{"compound": "nickel monosilicide (NiSi)", "space_group": "Pmmn, no. 59", "method": "r2SCAN", "remark": "without LO-TO splitting", "highest zone-center phonon frequency [cm-1]": 424, "measured": "NiSi (Pnma): highest zone-centre phonon = 398 cm⁻¹ (film, Raman scattering at room temperature)"}
{"compound": "Sc2CaS4", "space_group": "Fd-3m, no. 227", "method": "PET-OMAD-S+D3(BJ) (machine-learned potential)", "remark": "without LO-TO splitting", "highest zone-center phonon frequency [cm-1]": 359}
{"compound": "t-hafnia", "system": "+1% biaxial strain in the (001) plane", "method": "PBE", "remark": "without LO-TO splitting", "highest zone-center phonon frequency [cm-1]": 630, "measured": "unstrained HfO2 (P21/c): highest zone-centre phonon = 773 cm⁻¹ (Raman scattering)"}
{"compound": "CdZnSeTe", "space_group": "R3m, no. 160", "method": "PBE", "remark": "without LO-TO splitting", "highest zone-center phonon frequency [cm-1]": 193}
{"compound": "MnCo3", "space_group": "P4/mmm, no. 123", "method": "PET-OMat-S (machine-learned potential)", "remark": "without LO-TO splitting", "highest zone-center phonon frequency [cm-1]": 260}
{"compound": "VTaC2", "space_group": "P4/mmm, no. 123", "method": "PBEsol", "remark": "without LO-TO splitting", "highest zone-center phonon frequency [cm-1]": 700}
{"compound": "Pb2AlTaO6", "space_group": "Fm-3m, no. 225", "system": "on the lattice of Ba2AlTaO6", "method": "MACE-MPA-0 (machine-learned potential)", "remark": "without LO-TO splitting", "highest zone-center phonon frequency [cm-1]": 725}
{"compound": "CdCu3O4", "space_group": "Pm, no. 6", "method": "PET-OMat-S (machine-learned potential)", "remark": "without LO-TO splitting", "highest zone-center phonon frequency [cm-1]": 491}
{"compound": "B2AsSb", "space_group": "P3m1, no. 156", "system": "-2.4% biaxial strain in the (0001) plane", "method": "PET-OMAD-S (machine-learned potential)", "remark": "without LO-TO splitting", "highest zone-center phonon frequency [cm-1]": 671}
{"compound": "Ba3PbHf2O9", "space_group": "P4/mmm", "method": "MACE-MPA-0 (machine-learned potential)", "remark": "without LO-TO splitting", "highest zone-center phonon frequency [cm-1]": 707}
{"compound": "Rb2ZnCuCl6", "space_group": "P-3m1, no. 164", "method": "SevenNet-l3i5 (machine-learned potential)", "remark": "without LO-TO splitting", "highest zone-center phonon frequency [cm-1]": 234}
{"compound": "LiCuS", "space_group": "F-43m", "system": "at 4 GPa", "method": "r2SCAN+D3(BJ)", "remark": "without LO-TO splitting", "highest zone-center phonon frequency [cm-1]": 427}